Computed values

We ran GGA-PBE on the (010) facet of intermetallic Ru₃Rh in Pmmn (film thickness 4.3 Å) and found that its theoretical bandgap is 0.00 eV. When niobium tungsten titanium oxide (NbWTi₂O₈) in Pm is calculated with r²SCAN, the cell parameter a is 4.765 Å, the length of lattice vector b is 2.899 Å and the cell parameter along the c axis is 9.521 Å. When the (010) facet of tantalum oxide (Ta₂O₅) in Pmmn (film thickness 13.1 Å) is calculated with PW91, the electron affinity (EA) is 4.44 eV. When Ta2O5 (phase not stated) is measured, the electron affinity is 3.2 eV. When Pb substituting for Al in In3AlP4 in P-42m (under -2.4% of biaxial strain in the (001) plane, 1 in 4) is calculated with MACE-MPA-0 (machine-learned potential), the substitutional energy is 2.31 eV. We ran MACE-MPA-0 (machine-learned potential) on Sb₄Se₃Te₃ in C2/m and found that its enthalpy of formation is -0.20 eV per atom. When the (100) surface of Ga2AlAs3 in Imm2 (10.2 Å film) is calculated with PBE0@PBE, the theoretical bandgap is 2.21 eV. When Co₃NiPtCu₃Al₈ in Pmm2 is calculated with GGA-PBEsol, the V/N is 12.3 Å^3/atom. When a neutral O vacancy (site 4 of 5) in tantalum niobium oxide (TaNbO₅) in Pm (vs. pure elements, 28 atoms/cell) is calculated with SevenNet-l3i5 (machine-learned potential), the E_f is 5.39 eV. We ran GGA-PBE on the (101̄0) facet of manganese niobium arsenide (MnNbAs₂) in P3̄m1 (film thickness 6.2 Å) and found that its mean nearest-neighbor separation is 2.505 Å, its height difference between the highest and lowest nuclei in the film is 5.365 Å and its min. internuclear distance is 2.472 Å. We ran r²SCAN on AgCuS in Cmcm and found that its theoretical minimum direct band gap is 0.562 eV. When AgCuS (room-temperature orthorhombic (beta), Cmc21) is measured, the band gap is 0.9 eV (optical diffuse reflectance). We ran r²SCAN on WSiC₂ in P3m1 and found that its cell parameter a is 3.096 Å and its cell parameter along the c axis is 16.68 Å. We ran GGA-PBEsol on Lu4SO5 in C2 and found that its V/N is 14.9 Å^3/atom. We ran GGA-PBE on a (11-20) film of intermetallic LaGa₂ (ca. 8 Å thick, outermost gallium exchanged for copper) and found that its work function is 3.28 eV. When yttrium vanadium silicide (YVSi₂) in Pmc2₁ is calculated with GGA-PBE, the cell parameter a is 3.759 Å, the length of lattice vector b is 5.382 Å, the cell parameter along the c axis is 6.894 Å, the mass per unit volume is 4.667 g/cm^3, the mean nearest-neighbor separation is 2.537 Å and the min. internuclear distance is 2.380 Å. We ran GGA-PBE on Ti₂SnGeO₈ in Immm and found that its enthalpy of formation is -2.29 eV per atom. We ran PW91 on a (10-10) film of intermetallic Fe₂Ni (≈10-Å-thick layer, film plane {211} in the underlying cubic frame, outermost Fe exchanged for Ru) and found that its net magnetization is 1.52 Bohr magnetons per atom. When the (010) facet of mercury zinc sulfide (HgZn₃S₄) in Cm (film thickness 5.8 Å) is calculated with PBEsol+D3(BJ) (remark: doubtful: it includes the strain energy of another functional's geometry), the γ_surf is 0.74 J m-2. We ran WC on GaScPN in I4̄m2 (remark: doubtful: the average over energy may be far from the value at the Fermi level itself, and can even change the other way) and found that its density of states within about 0.4 eV of the Fermi energy is 0.212 states/eV per atom. When a neutral Ga vacancy in Mo₂GaC MAX phase in P6₃/mmc (vs. pure elements, 32 atoms/cell) is calculated with GGA-PBEsol, the E_f is 2.18 eV. We ran HSE06@PBE on Ga₂AlAs₂Sb in Pmn2₁ and found that its theoretical largest gap near E_F is 1.299 eV and its theoretical HOMO-LUMO gap is 1.299 eV. When 2H-NbSe₂ in P6₃/mmc is calculated with LDA, the V/N is 20.0 Å^3/atom. Measurements on it find a volume of 21.44 Å³/atom (diffraction). When a neutral Zn vacancy (site 1 of 3) in cadmium zinc oxide (CdZn₃O₄) in P3m1 (32 atoms/cell) is calculated with LDA (remark: doubtful: the moment doesn't fit the electron count, so bands are partly filled on this k-mesh), the M_tot per cell is 1.673 μ_B and the highest spin moment of any atom is 0.262 μ_B. When neutral antisite Zr on the Si sublattice (site 2 of 2) in SnZrGe₂Si₂N₈ in Pm (vs. pure elements, 28 atoms/cell) is calculated with AM05 (remark: doubtful: it includes the strain energy of another functional's geometry), the E_f is 0.14 eV. When Al₄N₃P in P3m1 is calculated with PET-MAD-S 1.6 (machine-learned potential), the elastic stiffness c44 is 78.10 GPa. When Zn4Se3S in P-43m is calculated with LDA, the average ε_∞ is 7.126, the long-wavelength refractive index n_∞ averaged over polarisation directions is 2.670 and the refractive index difference n_e − n_o is 0.000. We ran GGA-PBE on silver oxide (Ag₂O₃) in Fdd2 and found that its V/N is 13.2 Å^3/atom. When it is measured, the volume is 12.36 Å³/atom (diffraction). We ran LDA on a sheet of SnSb₂Te₄ and found that its cell parameter a is 4.264 Å and its vertical distance between the top and bottom atoms is 10.95 Å. When rhombohedral Sb in R-3m is calculated with r²SCAN+SOC (remark: doubtful: the k-mesh, or the interpolation on it, may be too coarse), the density of states within about 0.4 eV of the Fermi energy is 0.160 states/eV per atom. We ran GGA-PBE on the (110) facet of lithium gallium oxide (LiGaO₂) in P4/mmm (film thickness 4.2 Å) and found that its valence band maximum below the vacuum level is 5.83 eV. When HfSn2SiO8 in P-1 is calculated with GGA-PBEsol, the V/N is 10.3 Å^3/atom. When WSeTe in R3m is calculated with MACE-MPA-0+D3(BJ) (machine-learned potential), the V/N is 22.0 Å^3/atom. When the (112̄0) facet of PbSnSeTe in R3m (film thickness 6.6 Å) is calculated with r²SCAN (remark: doubtful: it includes the strain energy of another functional's geometry), the γ_surf is 0.40 J m-2.